compound & symmetry & case & functional & remark & result & lab value \\
\hline
VTe₂ (vanadium(IV) telluride) & P-6m2 & +2% biaxial strain in the (0001) plane & HSE06 & - & maximum site-projected spin moment 1.516 μ_B & - \\
Gd₂Si₂O₇ (gadolinium disilicate) & C2/m & +1.5% biaxial strain in the (100) plane, other dimensions held & PBEsol & - & maximum site-projected spin moment 6.869 μ_B; strain energy 5.128 meV per atom; average in-plane stress (tensile positive) 4.018 GPa & - \\
CoO₂Se₂Sr₂Zn & P3m1 & -1.5% uniaxial strain along [11-20] & r2SCAN & not the ground state & maximum site-projected spin moment 2.336 μ_B; strain energy 1.229 meV per atom; stress along the uniaxial loading direction (positive for tension) -1.288 GPa & - \\
Ca₂MnO₃ & P-3m1 & - & TASK & - & maximum site-projected spin moment 4.622 μ_B & - \\
Br₆Cs₂KMo & Fm-3m & on the lattice of Cs2KMoCl6 & DD-r2SCANH & - & maximum site-projected spin moment 2.384 μ_B & - \\
Sr2FeAuP2 & P-6m2 & - & HSE06 & not the ground state & maximum site-projected spin moment 3.184 μ_B & - \\
Ni2Ag3 & R-3m & - & HSE06 & doubtful & maximum site-projected spin moment 1.177 μ_B & - \\
Cs3CuF6 & P-1 & at 4 GPa & r2SCAN+D3(BJ)-ATM & - & maximum site-projected spin moment 1.228 μ_B & - \\
Br₆VZr & P-31m & at 1.5 GPa & r2SCAN+D3(BJ)-ATM & - & maximum site-projected spin moment 2.486 μ_B & - \\
In₆Ti & Fm-3m & on the lattice of ZrIn6 & WC & doubtful & maximum site-projected spin moment 0.000 μ_B & - \\
Cl₂F₂V & P2/c & - & MS1 & - & maximum site-projected spin moment 0.991 μ_B & - \\
DyRuSi₃ & I4mm & - & PBEsol+SOC & - & maximum site-projected spin moment 4.558 μ_B; maximum magnitude of the site-projected orbital moment 3.016 μ_B & - \\
Au₂GeMnS₄ & I-4 & on the lattice of Ag2MnGeS4 & HSE06 & - & maximum site-projected spin moment 4.485 μ_B & - \\
FeO (iron monoxide) & Cmc2₁ & on the lattice of MnO & OFR2 & - & maximum site-projected spin moment 3.247 μ_B & FeO (Fm-3m): ordered moment = 4.03 μB (for Fe, for the composition Fe₀.₉₉O, at 8 K, by neutron diffraction, on a powder) \\
1T-vanadium(IV) selenide & P-3m1 & -1% uniaxial strain along [0001] & HSE12s & - & maximum site-projected spin moment 1.794 μ_B & - \\
OsAgO4 & I-4 & - & N12-SX & - & maximum site-projected spin moment 0.550 μ_B & - \\